Task: estimate the GGA-PBEsol result for Ba$_2$SnTiO$_6$ (Amm2, #38) (+1.5% strain along [001], no Poisson relaxation).
Answer: mean distance to the nearest neighbour 2.120 Å, shortest distance from Sn to its first shell of neighbours 2.054 Å and longest distance from Sn to its first shell of neighbours 2.082 Å

Q: What does rev-vdW-DF2 give for a 2D sheet of GeSb$_2$Se$_4$ (both in-plane lattice constants changed by -1.5%) (remark: doubtful)?
A: The ionization energy is 5.70 eV.

Task: estimate the PW91 result for TiTa2Si6 (C222) (+1.6% uniaxial strain along [100]).
Answer: density of states within about 0.2 eV of the Fermi level 0.236 states/eV per atom

Q: What does WC give for TiWTe$_8$ (P422, #89) (remark: without LO-TO splitting)?
A: The highest zone-center phonon is 243 cm⁻¹.

Q: What does vdW-DF-cx give for SnPbSi$_2$O$_8$ (Pmmm, #47)?
A: The calculated band gap is 0.00 eV.

Task: estimate the MACE-MPA-0 (machine-learned potential) result for In$_6$Te$_7$ (P2$_1$/m, #11).
Answer: formation energy -0.29 eV per atom

Q: What does PBE+D3(BJ) give for β-GaS (P63/mmc)?
A: The volume is 21.5 Å³ per atom.
When it is measured, the volume is 21.57 Å³/atom (diffraction).

Q: What does GGA-PBEsol give for TaMo$_3$ (P4/mmm, #123) (remark: doubtful)?
A: The Drude plasma energy (along c) is 7.803 eV.

Q: What does GGA-PBE give for Ir$_2$GaBi (P$\bar{6}$m2, #187)?
A: The formation energy is 0.00 eV per atom.

Task: estimate the GGA-PBEsol result for SiC$_3$ (R3m, #160) (biaxially strained by +0.75% in the (0001) plane).
Answer: lattice constant a 2.842 Å, lattice constant c 14.01 Å, density 3.260 g/cm³, mean distance to the nearest neighbour 1.645 Å, shortest distance from Si to its first shell of neighbours 1.796 Å and longest distance from Si to its first shell of neighbours 1.889 Å

Q: What does MACE-MPA-0 (machine-learned potential) give for Li2SO3 (Cc)?
A: The shear modulus (Hill average) is 32.11 GPa, the Young's modulus (Hill average) is 80.15 GPa, the Poisson's ratio (Hill average) is 0.248, the longitudinal speed of sound in a polycrystal is 6.437 km/s, the transverse speed of sound in a polycrystal is 3.726 km/s and the elastic Debye temperature is 549.6 K.

Q: What does PBE+U give for a 2D sheet of CdNi$_2$Br$_6$ (in-plane uniaxial ε = +2%, ⊥ shortest lattice translation)?
A: The largest spin moment on one atom is 1.598 μB.

Task: estimate the GGA-PBE result for β-tin(IV) nitride (under uniaxial strain of -3% in the [0001] direction).
Answer: energy relative to the unstrained cell 10.71 meV/atom and uniaxial stress, positive in tension -6.653 GPa

Task: estimate the revPBE result for GaAlP$_2$ (P3m1, #156).
Answer: lowest optical phonon at the zone centre (negative if imaginary) 92.93 cm⁻¹, mean electronic relative permittivity 9.164 and long-wavelength refractive index (mean over directions) 3.027

Q: What does HSE06@PBE give for alpha-cristobalite-like CO2 (P41212)?
A: The calculated band gap is 9.01 eV.

Q: What does GGA-PBE give for In$_2$Al$_3$As$_5$ (C2, #5) (biaxially strained by +1% in the (001) plane)?
A: The calculated band gap is 0.69 eV.